Computed values

CAM-B3LYP predicts that CaAl2Te4 [I422, #97] ((110) plane strained biaxially by +2%) has a calculated direct band gap of 4.849 eV.

DFT (r2SCAN) gives rutile tin dioxide ((100)-plane biaxial strain: -2.25%, cell clamped out of plane) a calculated direct band gap of 2.326 eV. Experiment gives unstrained SnO2 (P42/mnm) a band gap of 3.47 eV (298 K).

PBE0 gives Ba2ScTaO6 [P4/mmm, #123] (-1.5% [001] uniaxial strain, lateral dimensions fixed) a calculated direct band gap of 3.208 eV. In the lab, unstrained Ba2ScTaO6 (Fm-3m) shows a band gap of 4.66 eV (powder, diffuse reflectance).

rev-vdW-DF2 gives alpha-germanium monosulfide (+3.6% shear, axes [010] and [001]) a calculated direct band gap of 1.124 eV. Experimentally, unstrained GeS (Pnma) has a smallest direct gap of 1.6 eV (single crystal, room-temperature absorption).

hybrid DFT (HSE06) gives CaPdSe2O6 [C2/c, #15] a calculated direct band gap of 3.579 eV and a hole effective mass m_h* harmonically averaged over directions of 1.615 m_e.

rev-vdW-DF2 gives InGa2TeSe2 [P3m1, #156] (under 2 GPa) (remark: doubtful: the gap is so narrow that the bands may be crossed or inverted) a calculated direct band gap of 0.125 eV.

GW (G0W0 from r²SCAN) predicts that HfZrSi4C6 [Cm, #8] ((001) plane strained biaxially by +2%) has a calculated direct band gap of 1.038 eV.

DFT (PBEsol) gives Be2Cd3SSe4 [I-4m2, #119] ((001) plane strained biaxially by +3%) a calculated direct band gap of 1.045 eV.

GW (G0W0 from HSE06) predicts that KIrS2 [P-3m1, #164] has a calculated direct band gap of 2.700 eV.

evGW0@r²SCAN predicts that Cs2PdS2 [Cmc21, #36] ((100) plane strained biaxially by -2.4%) has a calculated direct band gap of 2.958 eV.

hybrid DFT (HSE06) predicts that Mg3Hg2SeTe4 [R3m] (-1% biaxial strain in the (0001) plane) has a calculated direct band gap of 1.200 eV, a strain energy per atom of 1.578 meV per atom and an average in-plane stress (tensile positive) of -0.777 GPa.

hybrid DFT (HSE06) predicts that Mg8SeTe7 [Pmm2, #25] has a calculated direct band gap of 3.051 eV and a hole effective mass m_h* harmonically averaged over directions of 0.448 m_e.

HSEsol gives Ga3AlNP3 [Pmm2, #25] (cell parameters taken from Ga3AlNAs3) a calculated direct band gap of 1.167 eV.

DFT (PBEsol) gives antiperovskite Sr3GeO [Pnma, #62] (under 4 GPa) (remark: doubtful: the gap is so narrow that the bands may be crossed or inverted) a calculated direct band gap of 0.140 eV.

MN12-SX gives Ba2I3Br [P-3m1, #164] a calculated direct band gap of 3.312 eV and a hole effective mass m_h* harmonically averaged over directions of 0.871 m_e.

hybrid DFT (HSE06) predicts that gallium antimonate (GaSbO4) [C2/m, #12] (+1.5% shear, axes [010] and [001]) has a calculated direct band gap of 3.330 eV.

MS2 gives TiMnRhGe [F-43m, #216] a calculated direct band gap of 0.927 eV.

hybrid DFT (HSE06) gives scheelite hafnium germanate ((110) plane strained biaxially by +1.2%) a calculated direct band gap of 6.200 eV and a median optical transition energy E_med of 11.40 eV.

AM05 gives LiCu3ZrTe4 [P-43m, #215] (+3.6% shear, axes [001] and [110]) a calculated direct band gap of 1.666 eV.

mTASK gives Cd3Mg3S2Se4 [P3m1, #156] (-3% [11-20] uniaxial strain) a calculated direct band gap of 3.011 eV.

SCAN predicts that NaClF6 [R-3m, #166] has a calculated direct band gap of 3.561 eV.

HSE06+D3 gives Rn [Fm-3m] a calculated direct band gap of 6.072 eV and a hole effective mass m_h* harmonically averaged over directions of 1.557 m_e.

hybrid DFT (HSE06) predicts that CsNa2TaSe3O [Cm, #8] has a calculated direct band gap of 3.417 eV.

hybrid DFT (HSE06) gives zinc sulfide (ZnS) [P3m1, #156] a calculated direct band gap of 3.413 eV. Experiment gives ZnS (sphalerite, F-43m) a band gap of 3.54 eV (298 K).

hybrid DFT (HSE06) predicts that InAl4N2P3 [R3m, #160] has a calculated direct band gap of 0.642 eV.

DD-r²SCANH predicts that C5H8NO3PS [P21/c] (at 4.5 GPa) has a calculated direct band gap of 5.258 eV.

DFT (r2SCAN) gives Pb2SnSTe2 [I4/mmm, #139] a calculated direct band gap of 0.423 eV.

evGW0@PBEsol predicts that ZnSn2O5 [C2/c, #15] has a calculated direct band gap of 2.985 eV.

DD-RSH-CAM predicts that tungsten trioxide (WO3) [P-421m, #113] has a calculated direct band gap of 3.059 eV. Measurements on WO3 (P21/c) find a smallest direct gap of 3.5 eV (direct optical gap, photoelectrochemical).

DD-RSH-CAM predicts that Li2CdSTe [P3m1, #156] ((0001) plane strained biaxially by +3%) has a calculated direct band gap of 2.716 eV.

hybrid DFT (HSE06) predicts that CsKInBi [R3m, #160] has a calculated direct band gap of 0.970 eV and a hole effective mass m_h* harmonically averaged over directions of 0.573 m_e.

TASK predicts that C3H6N8O6 [P-1] has a calculated direct band gap of 2.499 eV.